{"formula": "RuMoCN", "sg": "P-6m2", "case": "at 6 GPa", "xc": "PBEsol", "volume per atom [A^3/atom]": 9.7}
{"formula": "Sb3Ga2P5", "sg": "R3m, No. 160", "xc": "PBEsol", "volume per atom [A^3/atom]": 25.1}
{"formula": "Zn2SiGeN4", "sg": "Pc, No. 7", "case": "+2% equibiaxial strain in (001)", "xc": "PBEsol", "volume per atom [A^3/atom]": 11.1}
{"formula": "GeSi7C8", "sg": "P3m1", "xc": "PBE", "volume per atom [A^3/atom]": 10.8}
{"formula": "Ga2PSb", "sg": "P3m1, No. 156", "xc": "SevenNet-l3i5 (machine-learned potential)", "volume per atom [A^3/atom]": 24.8}
{"formula": "cubic FeF3", "sg": "Pm-3m, No. 221", "case": "-0.8% equibiaxial strain in (001)", "measured": "unstrained FeF3 (R-3c): volume = 12.98 Å³/atom (diffraction)", "xc": "PBE+U", "volume per atom [A^3/atom]": 14.5}
{"formula": "MgZnO2", "sg": "R-3m, No. 166", "case": "+1% equibiaxial strain in (0001)", "xc": "CHGNet 0.3.0 (machine-learned potential)", "volume per atom [A^3/atom]": 10.0}
{"formula": "Sn8S3Se3Te2", "sg": "Pm, No. 6", "case": "+1.5% uniaxial strain parallel to [100]", "xc": "optB88-vdW", "volume per atom [A^3/atom]": 30.7}
{"formula": "WAl2", "sg": "Fm-3m, No. 225", "xc": "r²SCAN", "volume per atom [A^3/atom]": 18.8}
{"formula": "In4PAsSb2", "sg": "R3m", "case": "+2% biaxial strain in the (0001) plane", "xc": "PBE", "volume per atom [A^3/atom]": 33.6}
{"formula": "W4Cr", "sg": "R-3m, No. 166", "case": "-2% equibiaxial strain in (11-20)", "xc": "PBEsol", "volume per atom [A^3/atom]": 14.6}
{"formula": "CuSbTe2", "sg": "R3m, No. 160", "xc": "r²SCAN", "volume per atom [A^3/atom]": 31.7}